Simulation summary

With SCAN, we obtain for the (11-20) facet of ZnCdMg<sub>2</sub>O<sub>4</sub> (No. 156) (8.4 Å thin film) a theoretical E<sub>gap</sub> of 1.79 eV.
With vdW-DF2, we obtain for CdInAlO4 (Imma) a theoretical largest energy gap near the Fermi level of 1.452 eV and a theoretical energy of the lowest unoccupied state relative to the highest occupied state of 1.452 eV.
Calculations on a nanosheet of cadmium iodide (No. 160) (2-layer-thick film) with PBE+D3(BJ) yield a valence band maximum below the vacuum level of 6.26 eV.
Calculations on SnAlNb<sub>6</sub> (No. 200) with r²SCAN yield a unit-cell parameter a of 5.241 Å, a mass per unit volume of 8.112 g/cm^3, an average nearest-neighbour interatomic distance of 2.629 Å and an average bond length from Sn to its 12 closest atoms of 2.950 Å.
Calculations on Nb<sub>2</sub>AsP (No. 7) with GGA-PBEsol yield a volume of 16.4 A^3/atom.
With GGA-PBEsol, we obtain for Zr<sub>2</sub>SrBaO<sub>6</sub> (No. 123) (remark: doubtful) an average nearest-neighbour interatomic distance of 2.246 Å and a unit-cell parameter a of 5.873 Å.
Calculations on GaIn<sub>3</sub>P<sub>4</sub> (No. 215) with MACE-MPA-0 (machine-learned potential) yield a bulk elastic modulus of 70 GPa.
With EAM (force field), we obtain for the (11-20) facet of FeCo (No. 166) (3.7 Å thin film) a surface formation energy of 2.04 J/m^2.
Calculations on BiNbS2Se2 (Pm) with r2SCAN+rVV10 (remark: doubtful: the gap is so narrow that the bands may be inverted) yield a harmonic mean of the directional hole effective masses of 0.312 m_0.
Calculations on Si3GeSn2 (I-4m2) with GGA-PBE (remark: doubtful: it includes the strain energy of another functional's geometry) yield a formation energy per atom of 0.15 eV/atom.
Calculations on neutral antisite Li on the Nb sublattice in NbLi<sub>4</sub>KO<sub>5</sub> (No. 2) (44-atom simulation cell) with AM05 yield a theoretical largest energy gap near the Fermi level of 3.153 eV and a theoretical energy of the lowest unoccupied state relative to the highest occupied state of 0.086 eV.
Calculations on Ge<sub>2</sub>Sn<sub>3</sub>SiN<sub>8</sub> (No. 5) with SevenNet-l3i5 (machine-learned potential) yield a formation energy per atom of 0.01 eV/atom.
Calculations on LuCuAuIn (F-43m) with PET-OMat-S (machine-learned potential) yield a shear modulus (VRH average) of 25.83 GPa, a modulus of elasticity (Hill average) of 70.81 GPa, a frequency of the highest optical mode at Γ in the computed cell of 120.4 1/cm, a mixing enthalpy with respect to Fm-3m LuAu<sub>2</sub>In and Fm-3m LuCu<sub>2</sub>In of 20.10 meV atom⁻¹, a Voigt-Reuss-Hill Poisson ratio ν<sub>VRH</sub> of 0.371 and a longitudinal wave speed c<sub>L</sub> in a polycrystal of 3.245 km s⁻¹.
With LDA, we obtain for a W substitutional on Nb (site 2 of 2) in Nb<sub>2</sub>TaTiC<sub>4</sub> (No. 99) (1/8 substitution) a density of states within about 0.4 eV of the Fermi energy of 0.345 states/eV per atom.
Calculations on Cu substituting for Zn in MgCdZnO3 (P3m1) (1 in 4) with PBE+U+D3(BJ) yield a total spin magnetic moment of the cell of 1 μB and a largest local magnetic moment (spin contribution) of 0.672 μB.
With PBE+D3(BJ), we obtain for beta-gallium(II) sulfide (No. 194) a unit-cell parameter a of 3.593 Å, a cell length c of 15.44 Å, a mass per unit volume of 3.917 g/cm^3, an average nearest-neighbour interatomic distance of 2.342 Å and an average spacing between neighboring layers of 7.722 Å. In experiments on it, a = 3.587, c = 15.504 Å (2H hexagonal (beta), X-ray diffraction) and the density is 3.86 g/cm³ (hexagonal (lamellar)).
With GGA-PBEsol, we obtain for a nanosheet of Pb<sub>3</sub>I<sub>5</sub>Cl (remark: doubtful) an E<sub>vac</sub> − E<sub>CBM</sub> of 3.86 eV.
With GGA-PBE, we obtain for the (100) surface of AgCuNiSn (Pmn21) (6.7 Å film) a surface formation energy of 0.90 J/m^2.
Calculations on B substituting for Si (site 2 of 2) in GeSi3O8 (Cmmm) (1 in 6) with rSCAN (remark: doubtful: it includes the strain energy of another functional's geometry) yield a substitutional energy of 6.04 eV.
With GGA-PBEsol, we obtain for neutral antisite As on the Ga sublattice in AlGaAsSb (No. 160) (28-atom supercell, referenced to the pure elements) a formation enthalpy of 1.45 eV.
Calculations on a Li substitutional on Zn in ZnMg<sub>3</sub>O<sub>4</sub> (No. 221) (1/4 substitution) with MACE-MPA-0 (machine-learned potential) yield a substitutional energy of -0.84 eV.
With PBE+D3(BJ), we obtain for GaInS<sub>2</sub> (No. 187) a unit-cell parameter a of 3.735 Å and a cell length c of 15.71 Å.
Calculations on neutral interstitial C in Nb<sub>2</sub>CN (No. 166) (28-atom simulation cell) with LDA yield a density of states within about 0.4 eV of the Fermi energy of 0.336 states/eV per atom.
Calculations on a nanosheet of SnPbI<sub>6</sub> (No. 146) (2-layer-thick film) with HSE03 yield a theoretical E<sub>g</sub> (direct) of 1.280 eV.